## zinc-blende InSb, uniaxial [110] strain of +1.2%
HISS+SOC results
computed minimum direct band gap: 0.410 eV
E_strain: 1.145 meV atom⁻¹
uniaxial stress σ (positive in tension): 0.919 GPa
experiment: unstrained InSb (sphalerite, F-43m): band gap = 0.17 eV (300 K, direct)

## HfZrPtTe6 in #8
rVV10 results
remark: doubtful: the gap is so narrow that the bands may be crossed or inverted
computed minimum direct band gap: 0.157 eV

## InAl4P3As2 in #160
MGGAC results
computed minimum direct band gap: 2.963 eV

## ilmenite-type ZnTiO3 in #148
r²SCAN+D3(BJ)-ATM results
computed minimum direct band gap: 3.508 eV
experiment: band gap = 3.06 eV

## MoSTe in #8, uniaxial [010] strain of +3%
LDA results
computed minimum direct band gap: 1.017 eV

## LaAgCdSb2 in #156, [11-20]–[1-100] shear strain: +1.5%
DD-r²SCANH results
computed minimum direct band gap: 1.036 eV

## Ca4AlGa3O10 in Fmm2
HSE06 results
computed minimum direct band gap: 4.414 eV

## Hg2Mg3S5 in R3m
PBEsol results
computed minimum direct band gap: 0.879 eV

## Cd4Hg2SSe5 in #156
PBE0+SOC results
computed minimum direct band gap: 1.254 eV

## ScGa2N3 in Immm, on the lattice of ScIn2N3
mTASK results
computed minimum direct band gap: 1.258 eV

## HfZrO4 in I-4m2, at 7.5 GPa
HSE06 results
computed minimum direct band gap: 5.802 eV

## AuIrS2 in #166, uniaxial [0001] strain of +1%
r²SCAN-L results
computed minimum direct band gap: 1.404 eV

## LuGeTe3 in #162
HSE06+D3(BJ) results
computed minimum direct band gap: 1.329 eV
harmonic mean of the directional hole effective masses: 0.278 mₑ

## NaSbTe2 in R-3m
HLE17 results
computed minimum direct band gap: 1.364 eV
experiment: NaSbTe2 (alloy, Fm-3m): band gap = 0.47 eV

## MgZn3Se2Te2 in #156, at a pressure of 6 GPa
r²SCAN0 results
computed minimum direct band gap: 2.925 eV

## HgSb2Se2Cl2 in #12, (001) plane strained biaxially by +2.4%
PBEsol+D3 results
computed minimum direct band gap: 0.952 eV

## Cs2KRbAu2P2 in Pm
evGW@r²SCAN results
computed minimum direct band gap: 1.993 eV

## Li5AgH4At2 in #21
HSE06 results
computed minimum direct band gap: 2.724 eV
harmonic mean of the directional hole effective masses: 0.435 mₑ

## ScAlN2 in #12
DD-r²SCANH results
computed minimum direct band gap: 2.964 eV

## TiO2 in Pmmn
LDA results
computed minimum direct band gap: 2.976 eV
experiment: TiO2 (anatase, I41/amd): smallest direct gap = 3.5 eV

## BaCu2HfS4 in #23, +2.4% uniaxial deformation along [100], cell otherwise fixed
GW (G0W0@r²SCAN) results
computed minimum direct band gap: 2.493 eV

## AuBiOSe in Cmme, on the lattice of AuBiOS
HSE06 results
remark: doubtful
computed minimum direct band gap: 0.900 eV

## Mg2GeSe4 in #227, at a pressure of 1.5 GPa
HSE06 results
computed minimum direct band gap: 0.240 eV
experiment: Mg2GeSe4 (orthorhombic, Pnma) at ambient pressure: band gap = 2.02 eV (single crystal)

## 1T-HfSe2
HSE06+D3(BJ) results
computed minimum direct band gap: 2.241 eV
experiment: smallest direct gap = 2.02 eV (1T, reflectivity)